DFT results

[DFT (r2SCAN)] CaIrSi₂ [Cmcm]: theoretical density = 6.55 g cm⁻³, energy relative to competing phases = 19 meV/atom, E_coh per atom = 5.44 eV per atom, N(EF) = 0.39 per eV per atom
[DFT (r2SCAN)] Fe₃GeTe₂ [P6₃/mmc], (0001) slab: Ead of O using r²SCAN = 1.776 eV
[DFT (r2SCAN)] CaNi2Ge3 [I4/mmm]: average volume per atom = 16.7 A^3/atom
[DFT (r2SCAN)] SmZnGa [P6₃/mmc] (remark: 4f moments left out): magnetic moment per atom = 0.00 μB/atom
[DFT (r2SCAN)] V2Mo2C3 [C2/m]: formation enthalpy = -0.35 eV per atom
[r²SCAN+rVV10] Cr₂UO₆ [P3̄1m]: bulk elastic modulus = 225 GPa
[hybrid DFT (HSE06)] K2ZnGe2O6 [C2221]: computed energy gap = 4.80 eV
[DFT (r2SCAN)] Co2FeGa [Fm-3m]: vF (rms) = 6.80 10⁵ m/s, intraband plasma frequency for a-axis polarisation = 5.96 eV, plasma frequency along the b axis = 5.96 eV, ωp (E ∥ c) = 5.96 eV
[DFT (r2SCAN)] Rb₈Li₈Mg₇CoO₁₆ [Cm]: formation enthalpy = -2.02 eV per atom
[DFT (r2SCAN)] ThSi2-type YSi₂: average volume per atom = 19.2 A^3/atom; vs measured: YSi2 (P6/mmm): volume = 17.71 Å³/atom (diffraction)
[r²SCAN, against HSE06's band edges] MgHgSi₂P₄ [I4̄], interstitial Au (Auᵢ): position of the defect's donor level below E_CBM = 0.18 eV, acceptor ionisation energy (EA − EV) = 2.02 eV, min(ET − EV, EC − ET) for the deepest defect level = 0.18 eV
[DFT (r2SCAN)] LaPt₂Zn₉ [I4₁/amd]: computed energy gap = 0.00 eV